Computed values

When MnFe3Pt12 (Im-3m, #229) is calculated with MACE-MPA-0 (machine-learned potential) (remark: not the ground state), the frequency of the lowest Γ-point optical mode (negative values denote imaginary frequencies) is 59.17 cm⁻¹. We ran PET-OMat-S (machine-learned potential) on ReNi7 (P-6m2, #187) and found that its bulk modulus B is 230 GPa. When InGaAlP3 (P3m1) (on the lattice of InGaAlAs3) is calculated with PET-MAD-S 1.6 (machine-learned potential), the frequency of the lowest Γ-point optical mode (negative values denote imaginary frequencies) is 67.48 cm⁻¹. When ThZrTiO6 (Cm, #8) ([100] axis strained uniaxially by +0.8%) is calculated with r2SCAN, the atomic volume is 13.9 Å³/atom. When Ga2Al2NAs3 (P3m1, #156) is calculated with r2SCAN, the atomic volume is 19.4 Å³/atom. When MgGaSiN3 (Cc, #9) (under biaxial strain of +1% in the (001) plane) is calculated with r2SCAN, the hole effective mass (harmonic mean over directions) is 1.303 m0, the E_strain is 2.600 meV per atom and the average in-plane stress (σxx + σyy)/2 (tensile > 0) is 4.030 GPa. We ran r2SCAN on rocksalt YN ([001] axis strained uniaxially by +0.75%) and found that its atomic volume is 14.7 Å³/atom. In experiments on unstrained YN (Fm-3m), the volume is 14.65 Å³/atom (diffraction). When NaBaTiBiO6 (F-43m, #216) (under biaxial strain of +1% in the (001) plane) is calculated with PBEsol (remark: doubtful), the me* is 0.35 m0.